When Na2FeC5N6H4O3 (Pnnm) (-3% biaxial strain in the (001) plane, other dimensions held) is calculated with r²SCAN, the calculated energy gap is 2.6 eV. In experiments on unstrained Na2FeC5N6H4O3 (Pnnm), the optical gap is 2.45 eV (single crystal, along a, 100 K, polarized absorption).